{"compound": "TiZr2O6", "space_group": "P-3m1, #164", "method": "PBE", "V/N [Å3/atom]": 10.6}
{"compound": "SnSeTe", "space_group": "P63mc, #186", "system": "at 1.5 GPa", "method": "LDA", "V/N [Å3/atom]": 26.0}
{"compound": "SrPbNb2O6", "space_group": "P4/mmm", "system": "+2% uniaxial strain along [001]", "method": "PBE", "V/N [Å3/atom]": 13.6}
{"compound": "YIn2AlN4", "space_group": "I4/mmm, #139", "system": "at 8 GPa", "method": "r²SCAN", "V/N [Å3/atom]": 11.7}
{"compound": "beta-sodium disulfide", "space_group": "P63/mmc, #194", "system": "+0.5% uniaxial strain along [0001]", "measured": "unstrained NaS (R-3m): volume 26.23 Å³/atom (diffraction)", "method": "PBE+D3(BJ)", "V/N [Å3/atom]": 21.4}
{"compound": "HfTiO4 (hafnium titanate)", "space_group": "I-4m2, #119", "system": "-2.4% biaxial strain in the (001) plane", "method": "PET-MAD-S 1.6 (machine-learned potential)", "V/N [Å3/atom]": 12.5}
{"compound": "Hf3Zr2N5", "space_group": "R-3m", "system": "+3% uniaxial strain along [010]", "method": "rSCAN", "V/N [Å3/atom]": 11.8}
{"compound": "TiGe", "space_group": "F-43m", "method": "LDA", "V/N [Å3/atom]": 23.3}
{"compound": "TiSi2O6", "space_group": "C222", "method": "PBEsol", "V/N [Å3/atom]": 15.7}
{"compound": "TaNbCN", "space_group": "R3m, #160", "method": "MACE-MPA-0 (machine-learned potential)", "V/N [Å3/atom]": 11.2}
{"compound": "B2 RuAl", "space_group": "Pm-3m", "system": "+1.2% biaxial strain in the (001) plane", "measured": "unstrained RuAl (Pm-3m): volume 13.39 Å³/atom (diffraction)", "method": "r²SCAN", "V/N [Å3/atom]": 13.5}
{"compound": "MnFe3", "space_group": "P2/m, #10", "method": "PBEsol", "V/N [Å3/atom]": 10.7}
{"compound": "VWSi4", "space_group": "Cmmm, #65", "system": "+0.5% uniaxial strain along [100]", "method": "r²SCAN", "V/N [Å3/atom]": 13.1}
{"compound": "TaVS5", "space_group": "P2/m", "system": "at 2 GPa", "method": "PBEsol", "V/N [Å3/atom]": 19.3}
{"compound": "Li2ScTa", "space_group": "Pmm2", "method": "PBEsol", "V/N [Å3/atom]": 18.6}
{"compound": "t-selenium", "system": "+2% biaxial strain in the (0001) plane", "measured": "unstrained Se (P3221): volume 27.10 Å³/atom (diffraction)", "method": "r2SCAN+D3(BJ)", "V/N [Å3/atom]": 28.0}
{"compound": "Ba6SiGeO10", "space_group": "I-42m, #121", "system": "+0.5% biaxial strain in the (110) plane", "method": "MACE-MPA-0 (machine-learned potential)", "V/N [Å3/atom]": 18.0}
{"compound": "gamma-TiAl", "space_group": "P4/mmm", "method": "SCAN", "V/N [Å3/atom]": 16.0}
{"compound": "ZrTaW4N6", "space_group": "P3m1, #156", "system": "+1% biaxial strain in the (0001) plane", "method": "MACE-MPA-0 (machine-learned potential)", "V/N [Å3/atom]": 10.6}
{"compound": "Pb2SnNb3O9", "space_group": "P-3m1", "system": "-0.8% biaxial strain in the (0001) plane", "method": "PBEsol", "V/N [Å3/atom]": 13.1}
{"compound": "ZrHf3O8", "space_group": "P-4m2", "method": "PBE", "V/N [Å3/atom]": 14.4}
{"compound": "Ta2Nb2MoC5", "space_group": "R-3m, #166", "system": "+2% biaxial strain in the (0001) plane", "method": "PET-MAD-S 1.6 (machine-learned potential)", "V/N [Å3/atom]": 11.3}
{"compound": "B2 ScRu", "system": "+0.75% biaxial strain in the (001) plane", "measured": "unstrained ScRu (Pm-3m): volume 16.43 Å³/atom (diffraction)", "method": "PBEsol", "V/N [Å3/atom]": 16.0}
{"compound": "In", "space_group": "Im-3m", "measured": "In (I4/mmm): volume 26.02 Å³/atom (diffraction)", "method": "LDA", "V/N [Å3/atom]": 24.5}
{"compound": "CsRbSn2Cl6", "space_group": "P4/mmm", "system": "at 2 GPa", "method": "SevenNet-0+D3(BJ) (machine-learned potential)", "V/N [Å3/atom]": 31.6}
{"compound": "CuAu-ordered InGaSb2", "method": "PBE", "V/N [Å3/atom]": 33.2}
{"compound": "GaAlAsSb", "space_group": "P3m1, #156", "system": "+1% biaxial strain in the (0001) plane", "method": "PET-OMAD-S (machine-learned potential)", "V/N [Å3/atom]": 26.0}
{"compound": "RbGeBr2I", "space_group": "P4/mmm, #123", "system": "at 2 GPa", "method": "r²SCAN", "V/N [Å3/atom]": 33.1}
{"compound": "ilmenite-type manganese metastannate", "system": "-1.5% biaxial strain in the (0001) plane", "measured": "unstrained MnSnO3 (R-3): volume 12.02 Å³/atom (diffraction)", "method": "PBEsol", "V/N [Å3/atom]": 11.8}
{"compound": "rhombohedral ScCuO2", "measured": "volume 12.75 Å³/atom (diffraction)", "method": "PBEsol+D3(BJ)-ATM", "V/N [Å3/atom]": 12.3}
{"compound": "Au2Cu", "space_group": "P-3m1, #164", "system": "-0.75% biaxial strain in the (0001) plane", "method": "EAM (force field)", "V/N [Å3/atom]": 14.8}
{"compound": "Nb5Ge3", "space_group": "I4/mcm, #140", "method": "PBE", "V/N [Å3/atom]": 17.0}